DFT results

With LDA, we obtain for a nanosheet of monoclinic ordered W0.5Mo0.5SSe (Cm, monoclinic) (3 ML) (remark: doubtful) a CBM effective mass of 0.48 m_e.
Calculations on the (010) facet of monoclinic ordered In0.5Sc0.5N (Cm, monoclinic) (film 7.1 angstroms in thickness) with PBEsol yield a valence band maximum below the vacuum level of 4.55 eV.
Calculations on a neutral silicon-site vacancy (5-fold site) in tetragonal SrAuSi3 (I4mm, tetragonal) (+0.75% biaxial epitaxial strain on (001) (ordered-phase indexing), 25-atom simulation cell, elemental phases as reference) with r2SCAN+D3(BJ) yield a defect formation enthalpy ΔHf of 1.51 eV.
With r2SCAN, we obtain for a neutral tellurium-site vacancy (site 2 of 2) in trigonal ordered ZnS0.25Se0.25Te0.5 (P3m1, trigonal) (calculated in a cell of 32 atoms) a mean outward relaxation of the nearest neighbours around the defect of -0.108 Å and a maximum change in position of a host atom of 1.088 Å.
With optB88-vdW, we obtain for the (110) facet of tetragonal Ti2CN (P4/mmm, tetragonal) (film 8.6 angstroms in thickness) (remark: doubtful: it includes the strain energy of another functional's geometry) a surface formation energy of 1.71 J/m2.
Calculations on the (010) facet of monoclinic Cd3SSeTe (Cm, monoclinic) (film 4.4 angstroms in thickness) with PBE yield a valence band maximum below the vacuum level of 5.72 eV.
Calculations on the (10-10) surface of LuF3 (P-3m1) (6.7 Å film) with PBEsol yield a valence band maximum below the vacuum level of 8.71 eV.
Calculations on a neutral hafnium-on-lithium antisite in trigonal Li2HfF6 (P-31m, trigonal) (calculated in a cell of 27 atoms) with LDA yield a calculated largest energy gap near the Fermi level of 4.708 eV and a calculated energy gap between occupied and unoccupied states of 0.348 eV.
Calculations on the (100) facet of α-CdSO4 (film 13.0 angstroms in thickness) with SevenNet-l3i5 (machine-learned potential) yield a surface formation energy of 0.32 J/m2.
With SevenNet-l3i5 (machine-learned potential), we obtain for orthorhombic CdHgZnTe3 (Imm2, orthorhombic) an enthalpy of formation of -0.37 eV atom⁻¹.
With mBJ, we obtain for monoclinic CdAl2Se4 (C2, monoclinic) a calculated band gap Eg of 3.13 eV. When CdAl2Se4 (I-4) is measured, the band gap is 3.08 eV (13 K, optical energy gap).
Calculations on the (11-20) surface of NaAlSSe (R3m) (12.6 Å film) with LDA yield an electron affinity (EA) of 3.22 eV.
With MS2, we obtain for a neutral niobium-on-aluminum antisite (next to 8 Al, 3 Nb and 1 Ta) in monoclinic ordered Ta0.5Nb0.5Al3 (C2/m, monoclinic) (24-atom supercell, referenced to the pure elements) (remark: doubtful: it includes the strain energy of another functional's geometry) a defect formation enthalpy ΔHf of 1.78 eV.
Calculations on monoclinic ordered In0.8Al0.2P0.2As0.8 (Cm, monoclinic) with PBEsol yield a calculated band gap Eg of 0.00 eV.
Calculations on rock salt ZnO (Fm-3m, cubic) with PBE yield a VRH shear modulus G of 61.07 GPa, a Young's modulus (Voigt–Reuss–Hill average) of 163.1 GPa, an elastic stiffness coefficient c11 of 217.1 GPa, an elastic stiffness coefficient c12 of 139.6 GPa, an elastic stiffness coefficient c44 of 82.82 GPa and a Voigt-Reuss-Hill Poisson ratio ν_VRH of 0.336. Experiment gives ZnO (P63mc) a shear modulus of 45.5 GPa (single crystal, 298 K) and a Young's modulus of 125 GPa (ceramic, approximate, extrapolated to zero porosity, ultrasonic velocity). Experiment gives ZnO (wurtzite, P63mc) a Poisson's ratio of 0.357 (single crystal, 293 K, Hill average from single-crystal constants, ultrasonic pulse).
With vdW-DF2, we obtain for the (11-20) facet of trigonal ordered MnS0.5Se0.5 (P3m1, trigonal) (film 8.0 angstroms in thickness) (remark: not the ground state; doubtful) a N(E) within ~0.2 eV of EF of 0.427 states/eV per atom and a spin polarization around the Fermi energy of -22.63 %.